First-principles data

crystal & space group & system & theory & remark & result & experimental value \\
\hline
LiCoTe & No. 129 & - & DFT (r2SCAN) & - & magnetic moment 0.0 Bohr magnetons per atom & - \\
Fe2AuAs & No. 123 & - & r²SCAN+rVV10 & - & mass density 10.89 g/cc; E_compound − E_competing phases 271 meV atom⁻¹; cohesive energy (E_coh) 3.98 eV/atom; Fermi-level density of states 0.54 per eV per atom & - \\
Ag2RhSiSe5 & No. 2 & - & r²SCAN+rVV10 & - & V/N 22 Å³/atom & - \\
BiPtIr2O6 & Cmmm & - & DFT (r2SCAN) & - & heat of formation -0.9 eV/atom & - \\
Ruddlesden-Popper Sr2TiO4 & No. 139 & - & DFT (r2SCAN) & - & mass density 5.01 g/cc; E_compound − E_competing phases -11 meV atom⁻¹; cohesive energy (E_coh) 6.15 eV/atom & density 4.7 g/cm³ \\
Hf2TaC2N & No. 186 & - & DFT (r2SCAN) & - & magnetic moment 0.0 Bohr magnetons per atom & - \\
Rb2SrMn4P4 & No. 139 & - & r²SCAN+rVV10 & - & maximum local magnetic moment 3.72 Bohr magnetons; magnetization 0.00 T; FM stabilisation energy against the most favourable competing order -472 meV per magnetic atom & - \\
MgGeBi2 & No. 156 & - & r²SCAN+rVV10 & - & calculated VBM–CBM gap 0.0 eV & - \\
Cd3CoFeCr7S16 & No. 186 & - & DFT (r2SCAN) & - & maximum local magnetic moment 3.77 Bohr magnetons; magnetization 0.00 T; FM stabilisation energy against the most favourable competing order -67 meV per magnetic atom & - \\
Fe7CuAl14 & No. 123 & - & DFT (r2SCAN) & - & maximum local magnetic moment 1.02 Bohr magnetons; magnetization 0.00 T; spin polarization ratio at the Fermi energy (absolute value) 0.00 %; FM stabilisation energy against the most favourable competing order -19 meV per magnetic atom & - \\
Ta2SiO7 & No. 3 & - & r²SCAN+rVV10 & - & mass density 6.52 g/cc; E_compound − E_competing phases 19 meV atom⁻¹; cohesive energy (E_coh) 7.23 eV/atom & - \\
cuprite (Cu2O) & - & spin-paired calculation & DFT (r2SCAN) & - & mass density 6.21 g/cc; cohesive energy (E_coh) 4.03 eV/atom & Cu2O (Pn-3m): cohesive energy 1094.4 kJ/mol, or 3.7809 eV per atom (298 K); Cu2O (cubic, Pn-3m): density 6 g/cm³ (298 K) \\
Fe3CoB3 & No. 26 & - & DFT (r2SCAN) & the magnetic order is undecided & maximum local magnetic moment 2.67 Bohr magnetons; magnetization 1.45 T; spin polarization ratio at the Fermi energy (absolute value) 31 %; FM stabilisation energy against the most favourable competing order 0.0 meV per magnetic atom & - \\
FePdAs & No. 11 & - & DFT (r2SCAN) & - & maximum local magnetic moment 2.63 Bohr magnetons; magnetization 0.00 T; spin polarization ratio at the Fermi energy (absolute value) 0.00 %; FM stabilisation energy against the most favourable competing order -57 meV per magnetic atom & - \\
C42H22O2N6S8 & No. 2 & gap: HSE06, wavelength: 589, thickness: 500 & an independent-particle absorption spectrum (r²SCAN, shifted to HSE06's gap) & - & calculated absorption onset offset E_onset − E_g 0.38 eV; RI at 589 nm 2.38; birefringence at 589 nm 1.357 & - \\
Mo2C & No. 162 & - & DFT (r2SCAN) & - & shear modulus 154.4 GPa; Young's modulus (Y) 398 GPa & Mo2C (Pbcn): shear modulus 139 GPa (ultrasonic pulse-echo); Mo2C (cph (L'3), P63/mmc): Young's modulus 533.48 GPa (polycrystal) \\
NaAgSiF6 & P21212 & - & DFT (r2SCAN) & - & mass density 3.71 g/cc; E_compound − E_competing phases 9 meV atom⁻¹; cohesive energy (E_coh) 4.44 eV/atom & - \\
KTeCl6 & No. 15 & - & r²SCAN+rVV10 & the magnetic order is undecided & magnetic moment 0.1 Bohr magnetons per atom & - \\
ZnSO3·5H2O & No. 1 & - & r²SCAN+rVV10 & - & mass density 2.40 g/cc; E_compound − E_competing phases 40 meV atom⁻¹; cohesive energy (E_coh) 3.71 eV/atom & - \\
Cs2SiAs2 & Ibam & - & DFT (r2SCAN) & - & bulk modulus 18 GPa & - \\
NaY3Fe4Sn12 & No. 223 & - & DFT (r2SCAN) & - & mass density 7.16 g/cc; E_compound − E_competing phases 122 meV atom⁻¹; cohesive energy (E_coh) 3.76 eV/atom; Fermi-level density of states 0.39 per eV per atom & - \\
Tl8BaSnTe6 & I4/m & - & hybrid DFT (HSE06) & - & calculated VBM–CBM gap 0.7 eV & - \\
Fe5In3O12 & No. 194 & - & r²SCAN+U & - & shear modulus 75 GPa; Young's modulus (Y) 198 GPa & - \\
Th2N2Te & No. 139 & (103) face & r²SCAN+rVV10 & - & γ_surf 1.1 J/m2 & - \\